First-principles data

Task: estimate the PBE+D2 result for monoclinic Ge4N4OS in Cm, monoclinic.
Answer: conduction-band effective mass 0.30 mₑ

Q: What does PET-MAD-S 1.6 (machine-learned potential) give for tetragonal ordered GeSe0.5Te0.5 in P4/mmm, tetragonal (at 1 GPa)?
A: The atomic volume is 24 Å3/atom.

Q: What does DFT-PBEsol give for trigonal ordered Cd0.5Zn0.5O in P3m1, trigonal?
A: The atomic volume is 14 Å3/atom.

Q: What does rev-vdW-DF2 give for monoclinic TeMo3O12 in Pm, monoclinic?
A: The formation energy per atom is -1.7 eV atom⁻¹.

As measured, unstrained H3AlO3 (P21/c) has a volume of 7.39 Å³/atom (diffraction).
Q: What does MACE-MPA-0 (machine-learned potential) give for delta-H3AlO3 (+2% biaxial strain in the (001) plane)?
A: The atomic volume is 7 Å3/atom.

Task: estimate the AM05 result for monoclinic Pd3RuGe2Si2 in Pm, monoclinic.
Answer: formation energy per atom -0.5 eV atom⁻¹

Task: estimate the PET-MAD-S 1.6 (machine-learned potential) result for La2I3Br3 in P-6.
Answer: atomic volume 35 Å3/atom

Q: What does WC give for hexagonal SnC in P6_3mc, hexagonal (-3% uniaxial strain along [1-100])?
A: The conduction-band effective mass is 0.09 mₑ.